BLYP predicts that NbTiSi2 (space group Cmmm) has an energy of formation of -0.2 eV per atom.
GGA-PBE gives WRe (space group Cmmm, no. 65) a density of states within about 0.2 eV of the Fermi level of 0.843 states/eV per atom and a mean Fermi velocity of 6.823 10⁵ m/s.
GGA-PBEsol gives NiAg3In8 (space group C2) (-0.5% uniaxial strain along [001]) a lattice constant a of 8.739 Å, a lattice constant b of 6.757 Å, a lattice constant c of 8.628 Å, a density of 8.677 g/cm³, a mean distance to the nearest neighbour of 2.779 Å and a shortest distance from In to its first shell of neighbours of 2.724 Å.
r2SCAN meta-GGA predicts that rhombohedral KNbO₃ (uniaxial strain ∥ [112̄0]: +1%) (remark: doubtful) has a hole mass (harmonic mean over directions) of 1.615 m_e.
GGA-PBEsol predicts that FeCoMnNi (space group Pmmm) (-1% uniaxial strain along [100]) has a volume of 10 Å³ per atom.
GGA-PBEsol predicts that Ba₂PbSnO₆ (space group P4/mmm, no. 123) has a volume of 15 Å³ per atom.
GW (G₀W₀@PBE) gives LiHNb₂O₆ (space group R3, no. 146) a calculated band gap of 4.2 eV.
HSE06@PBE gives ordered In₀.₈Ga₀.₂P (space group Imm2, no. 44) (uniaxial strain ∥ [001]: -1.2%) a calculated band gap of 1.4 eV. In the lab, unstrained In0.8Ga0.2P (alloy, F-43m) shows a band gap of 1.54 eV (single crystal, 300 K, direct, absorption).
rSCAN predicts that AlB₃As₄ (space group P4̄3m, no. 215) (-4.5% isotropic strain within the (001) plane) has a mean electron mass of 0.31 electron masses.
r2SCAN meta-GGA gives TlSbO₃ (space group R3̄, no. 148) a volume of 18 Å³ per atom. Experimentally, TlSbO3 (P6322) has a volume of 17.40 Å³/atom (diffraction).
PBE+D3 gives SbSn₂ (space group P2, no. 3) (fixed PbSn₂ cell) a calculated band gap of 0.0 eV.
MACE-MPA-0 (machine-learned potential) predicts that Ti₇CoSi₈ (space group Pm, no. 6) has a volume of 14 Å³ per atom.
GGA-PBEsol gives MgCu₄O₅ (space group R3̄m, no. 166) a net moment of 0.0 μB per atom.
SevenNet-0 (machine-learned potential) gives Y₃AlN₄ (space group R3̄m, no. 166) (fixed Y₃ScN₄ cell) a shear modulus (Hill average) of 41.32 GPa, a Young's modulus (Hill average) of 112.5 GPa, an elastic constant C11 of 206.1 GPa, an elastic constant C12 of 118.0 GPa, an elastic constant C13 of 74.57 GPa and an elastic constant C33 of 275.2 GPa.
CHGNet 0.3.0+D3(BJ) (machine-learned potential) predicts that α-quartz SiO2 (space group P3221) (+3% uniaxial strain along [1-100], other dimensions held) has a lowest optical phonon at the zone centre (negative if imaginary) of 107.9 cm⁻¹.
GGA-PBEsol gives LiGaS2 (space group P-3m1) a lattice constant a of 3.515 Å, a lattice constant c of 6.023 Å, a density of 3.627 g/cm³, a mean distance to the nearest neighbour of 2.492 Å, a shortest distance from S to its first shell of neighbours of 2.455 Å and a longest distance from S to its first shell of neighbours of 2.603 Å. In the lab, LiGaS2 (Pna21) shows a density of 2.94 g/cm³ (calculated X-ray density).
TPSS predicts that SnSiGeO₆ (space group P2, no. 3) (remark: doubtful) has a hole mass (harmonic mean over directions) of 2.690 m_e.
GGA-PBEsol gives MgLaScO4 (space group I4mm) a lattice constant a of 3.804 Å, a lattice constant c of 11.71 Å, a density of 5.332 g/cm³ and a mean distance to the nearest neighbour of 1.974 Å.
LAK gives ordered Ta₀.₅Nb₀.₅C (space group P6̄m2, no. 187) a density of states within about 0.2 eV of the Fermi level of 0.413 states/eV per atom and a mean Fermi velocity of 6.409 10⁵ m/s.
MACE-MPA-0 (machine-learned potential) predicts that ordered Ta₀.₅Nb₀.₅Se₄ (space group P422, no. 89) has a volume of 23 Å³ per atom.
RPBE gives MnWSb₂ (space group P3̄m1, no. 164) a net moment of 0.8 μB per atom.
rev-vdW-DF2 predicts that YAlN2 (space group R3m) has a hole mass (harmonic mean over directions) of 2.222 m_e.
WC gives a freestanding sheet of TaSnSe₄ a density of states within about 0.2 eV of the Fermi level of 0.442 states/eV per atom.
r2SCAN+D3(BJ) predicts that YLuSe₂F₂ (space group R3̄m, no. 166) (+1.6% isotropic strain within the (0001) plane) has a mean electron mass of 0.53 electron masses.
GGA-PBE predicts that MoMn₄BP (space group Cmc2₁, no. 36) has a volume of 11 Å³ per atom.
HSE06 hybrid DFT predicts that ordered AlP₀.₂As₀.₈ (space group I4̄m2, no. 119) (fixed Ga₅PAs₄ cell) has a calculated smallest direct gap of 2.311 eV.
GGA-PBEsol predicts that KAl2Ga (space group F-43m) (remark: without LO-TO splitting) has a top optical phonon of 232 cm⁻¹.
HSE06@PBE gives Al4PSb3 (space group Pmm2) (+2% biaxial strain in the (001) plane, other dimensions held) a calculated band gap of 1.2 eV.
MACE-MPA-0 (machine-learned potential) gives Fe₃MnPtNi (space group P3m1, no. 156) an elastic constant C44 of 47.27 GPa, a Poisson's ratio (Hill average) of 0.344, a longitudinal speed of sound in a polycrystal of 4.758 km/s, a transverse speed of sound in a polycrystal of 2.319 km/s and an elastic Debye temperature of 333.4 K.
PW91 predicts that a freestanding sheet of GaTe (remark: without LO-TO splitting) has a top optical phonon of 277 cm⁻¹.
r2SCAN meta-GGA gives baddeleyite-type TaNO ([001] axis strained by -3.6%, remaining dimensions unchanged) a calculated band gap of 2.3 eV. When unstrained TaNO (P21/c) is measured, the band gap is 2.4 eV.
GGA-PBEsol gives Mn₂SnS₄ (space group Cmmm, no. 65) a largest spin moment on one atom of 4.066 μB.